Simulation summary

1. copper bismuth tungsten oxide CuBiW<sub>2</sub>O<sub>8</sub> (P1, no. 1), biaxially strained by +0.5% in the (001) plane: HSE06 calculated smallest direct gap 2.394 eV; vs observed: unstrained CuBiW2O8 (P1): smallest direct gap = 1.91 eV (powder, UV-visible absorption)
2. ScMoSnN (P-3m1): HSE12+SOC calculated band gap 0.00 eV
3. TlAgGeF<sub>6</sub> (P312, no. 149), biaxially strained by -4.5% in the (0001) plane: r²SCAN a 5.620 Å, density ρ 5.233 g/cm³, average nearest-neighbor distance 1.977 Å, minimum first-shell distance around Ge 1.804 Å, maximum first-shell Ge–neighbour separation r<sub>max</sub> 1.804 Å, lattice strain perpendicular to the (0001) planes 8.089 %
4. copper tin telluride Cu<sub>2</sub>SnTe<sub>3</sub> (Imm2, no. 44), biaxially strained by +1.6% in the (001) plane: LDA lowest optical phonon frequency at Γ (imaginary shown as negative) 46.03 1/cm
5. In4PAsSb2 (P-42m): r²SCAN mean atomic volume 31.0 Å³/atom
6. Sn<sub>2</sub>Pb<sub>3</sub>CdSe<sub>4</sub>Te<sub>2</sub> (C2, no. 5): GGA-PBEsol (remark: doubtful: it relaxed to a cell whose proportions differ from the given one's by over 8%) enthalpy of formation -0.42 eV/atom
7. GaAlCdSe<sub>2</sub>Te<sub>2</sub> (C2, no. 5): MACE-MPA-0 (machine-learned potential) enthalpy of formation -0.59 eV/atom
8. BaCaZnIn (F-43m): optB88-vdW mean atomic volume 31.9 Å³/atom
9. Sr2AlO3H (I4mm), +3% biaxial strain in the (110) plane, other dimensions held: HSE06 calculated smallest direct gap 5.734 eV
10. MgSiN2 (Cm): r2SCAN0 calculated smallest direct gap 4.910 eV; vs observed: MgSiN2 (Pna21): smallest direct gap = 6.35 eV (film, optical transmittance)
11. Mo2WSe6 (Cm): PET-OMat-S+D3(BJ) (machine-learned potential) mean atomic volume 19.8 Å³/atom
12. CaZn2O3 (P31m): GGA-PBEsol conduction-band effective mass 0.24 m_0
13. PbClBr (P4/nmm, no. 129): r²SCAN calculated smallest direct gap 3.377 eV
14. NaIBr<sub>6</sub> (R-3, no. 148): PET-MAD-S 1.6+D3(BJ) (machine-learned potential) compression modulus 17 GPa
15. NbIrAgAl intermetallic (F-43m, no. 216): HISS lowest optical phonon frequency at Γ (imaginary shown as negative) 101.5 1/cm
16. La5YAu4Zn2 (I4mm): TASK N(E) within ~0.4 eV of E<sub>F</sub> 0.638 states/eV per atom
17. zirconium ruthenium boride ZrRu<sub>3</sub>B (Pm-3m, no. 221), with the lattice vectors of TaRu<sub>3</sub>B: r²SCAN average nearest-neighbor distance 2.189 Å, average distance from the Zr site to its 12 nearest neighbors 2.858 Å
18. Ga<sub>6</sub>P<sub>3</sub>SbAs<sub>2</sub> (Cm, no. 8): r²SCAN mean atomic volume 22.4 Å³/atom
19. Li<sub>3</sub>Ga intermetallic (Fm-3m, no. 225), biaxially strained by -2.4% in the (110) plane: PET-OMat-S (machine-learned potential) E<sub>strained</sub> − E<sub>unstrained</sub> 3.932 meV atom⁻¹, average in-plane stress (σ<sub>xx</sub> + σ<sub>yy</sub>)/2 (tensile > 0) -1.726 GPa
20. Mg6Bi2N (Fm-3m): GGA-PBEsol enthalpy of formation -0.35 eV/atom
21. InCa<sub>2</sub>SbO<sub>6</sub> (C2/m, no. 12), biaxially strained by +1.6% in the (100) plane: r²SCAN (remark: without LO-TO splitting) highest phonon wavenumber at q = 0 (without LO–TO splitting) 721 1/cm
22. AlB<sub>5</sub>Sb<sub>5</sub>As (Pm, no. 6): HISS (remark: doubtful) conduction-band effective mass 0.32 m_0
23. Zn<sub>4</sub>MgSe<sub>3</sub>Te<sub>2</sub> (R3m, no. 160): N12 calculated band gap 0.69 eV
24. Ti3Rh (Fm-3m): HSEsol (remark: not the ground state; without LO-TO splitting) highest phonon wavenumber at q = 0 (without LO–TO splitting) 251 1/cm
25. Zn<sub>3</sub>Mg<sub>2</sub>S<sub>4</sub>Se (R3m, no. 160): PET-OMAD-S (machine-learned potential) elastic stiffness c44 18.16 GPa, VRH Poisson's ratio 0.337, longitudinal sound speed in the polycrystalline material 5.182 km s⁻¹, transverse wave speed c<sub>T</sub> in a polycrystalline solid 2.572 km s⁻¹, θ<sub>D</sub> from the mean sound velocity 310.7 K
26. SiF<sub>4</sub> (I-43m, no. 217), external pressure of 4 GPa: rVV10 calculated band gap 7.48 eV
27. LaZnGaAl<sub>2</sub> intermetallic (Imm2, no. 44): GGA-PBEsol N(E) within ~0.2 eV of E<sub>F</sub> 0.286 states/eV per atom, G<sub>VRH</sub> 41.74 GPa, Young's modulus E in the Hill approximation 106.0 GPa, orientationally averaged unscreened plasma frequency 3.403 eV, mean ρ<sub>0</sub> × λ over crystal directions 27.33 10⁻¹⁶ Ω m², VRH Poisson's ratio 0.270
28. TiHfNbIr intermetallic (F-43m, no. 216): GGA-PBEsol enthalpy of formation -0.47 eV/atom
29. sodium gold fluoride Na<sub>2</sub>AuF (R-3m, no. 166): vdW-DF2 (remark: doubtful: it relaxed to a cell whose proportions differ from the given one's by over 8%; without LO-TO splitting) highest phonon wavenumber at q = 0 (without LO–TO splitting) 253 1/cm
30. indium selenide In<sub>2</sub>Se<sub>5</sub> (I4/m, no. 87): MS2 (remark: doubtful: it includes the strain energy of another functional's geometry) enthalpy of formation -0.36 eV/atom
31. CdZn3O4 (Amm2): r²SCAN mean atomic volume 13.4 Å³/atom
32. CdMgSeS (I4<sub>1</sub>md, no. 109): PET-OMAD-S (machine-learned potential) G<sub>VRH</sub> 37.70 GPa, Young's modulus E in the Hill approximation 96.15 GPa, ω<sub>max</sub>(Γ) of the simulation cell 268.9 1/cm, excess enthalpy over a mechanical mixture of I41/amd MgCdS<sub>2</sub> and I41/amd MgCdSe<sub>2</sub> 10.61 meV atom⁻¹, VRH Poisson's ratio 0.275, longitudinal sound speed in the polycrystalline material 4.867 km s⁻¹